Simulation summary

Task: estimate the HISS result for YScAsTe (R3m).
Answer: calculated band gap 0.0 eV

Task: estimate the DFT (LDA) result for rhombohedral cadmium cyanamide (CdCN2) (R-3m) (shear strain of +3.6% between the [11-20] and [1-100] directions) (remark: without LO-TO splitting).
Answer: top optical phonon 2057 cm⁻¹

Task: estimate the DFT-PBEsol result for orthorhombic magnesium silicon nitride (Pna21) (under biaxial strain of +1.6% in the (001) plane) (remark: without LO-TO splitting).
Answer: top optical phonon 936 cm⁻¹
Measurements on unstrained MgSiN2 (wurtzite-derived orthorhombic, Pna21) find a highest zone-centre phonon of 1026 cm⁻¹ (powder, Raman).

Task: estimate the DFT-PBEsol result for orthorhombic silver aluminum telluride (AgAlTe2) (Pmn21).
Answer: volume 30 Å³ per atom
In the lab, AgAlTe2 (I-42d) shows a volume of 29.31 Å³/atom (diffraction).

Task: estimate the DFT-r2SCAN result for ZrIrPtZn (I-4m2).
Answer: lattice constant a 4.146 Å, lattice constant c 7.398 Å, density 14.21 g/cm³ and mean distance to the nearest neighbour 2.778 Å

Task: estimate the DFT-HSE06 result for tetragonal CdPbAs2 (P-4m2) (in the unit cell of CdSnAs2).
Answer: density of states within about 0.2 eV of the Fermi level 0.051 states/eV per atom

Q: What does DFT-HSE06 give for tetragonal CaPtBN (P4/nmm)?
A: The calculated band gap is 0.0 eV.

Q: What does vdW-DF-cx give for Mg2NiN2 (C2/m) (+3% biaxial strain in the (001) plane, other dimensions held) (remark: doubtful: it relaxed to a cell whose proportions differ from the given one's by over 8%)?
A: The energy relative to the unstrained cell is 17.57 meV/atom and the mean in-plane stress, positive in tension is 7.301 GPa.